Simulation summary

When the (110) surface of Mn3Si (Fm-3m) (5.9 Å film) is calculated with DFT (PBEsol) (remark: doubtful), the electronic density of states near the Fermi level (within about 0.2 eV) is 0.904 states/eV per atom, the degree of spin polarisation around E_F is 8.47 % and the largest local magnetic moment (spin contribution) is 2.287 μB. We ran SevenNet-l3i5 (machine-learned potential) on Ru3Rh2Al5 (C2/m) and found that its bulk modulus B_0 is 200 GPa. We ran DFT (PBEsol) on hexagonal Sn1 Ti2 (#194) and found that its lattice parameter along the a axis is 4.691 angstrom and its c-axis lattice parameter is 5.566 angstrom. In the lab, it shows a = 4.653, c = 5.7 Å (diffraction). When In_Si (site 2 of 5) in monoclinic Ge9 Si5 (#8) (1 of 15 replaced) is calculated with DFT (PBEsol) (remark: doubtful), the substitution energy is 0.62 eV. We ran DFT (PBEsol) on TiO2-II(010) (film 11.0 angstroms in thickness) and found that its IP is 7.15 eV. In the lab, TiO2 (anatase, I41/amd) shows an ionisation energy of 7.3 eV (valence band maximum relative to vacuum). When trigonal As3 Ga5 In1 P3 (#157) is calculated with HSE06@PBE, the calculated E_gap is 1.08 eV. We ran PET-OMAD-S (machine-learned potential) on hexagonal Mo1 N2 Nb1(11-20) (#187) (film 7.4 angstroms in thickness) and found that its surface formation energy is 1.93 J m⁻². We ran PW91 on a neutral H interstitial in corundum-type In2O3 (R-3c) (40-atom cell, O-rich) (remark: doubtful: it includes the strain energy of another functional's geometry) and found that its formation enthalpy is 0.85 eV.